Q: What does r2SCAN meta-GGA give for AuGa (space group Pnma)?
A: The incompressibility is 100 GPa.

Task: estimate the r2SCAN meta-GGA result for cubic Mg2Si (spin polarisation off).
Answer: computed electronic band gap 0.44 eV
Measurements on Mg2Si (Fm-3m) find a band gap of 0.77 eV (extrapolated to 0 K).

Q: What does r2SCANh give for CGe3P16Si4Zn8 (space group I-4)?
A: The total magnetic moment per atom is 0.00 μB/atom.

Task: estimate the r2SCAN meta-GGA result for the (001) surface of Cs2SeS (space group P21/c).
Answer: surface formation energy 0.17 J m-2

Q: What does r2SCANh give for CdHg7S16Zn8 (space group P1)?
A: The V/N is 22.5 Å³ per atom.

Q: What does HSE06 hybrid DFT give for DyCuOSe (space group P4/nmm) (remark: 4f levels left out)?
A: The computed electronic band gap is 2.40 eV.

Q: What does r2SCAN meta-GGA give for La2O5Sr2 (space group Cmcm) (remark: without LO-TO splitting)?
A: The maximum zone-center phonon frequency (no LO-TO splitting) is 513 cm^-1.

Task: estimate the r2SCAN meta-GGA result for the (001) face of AgI3In2 (space group Pnma).
Answer: IP 4.77 eV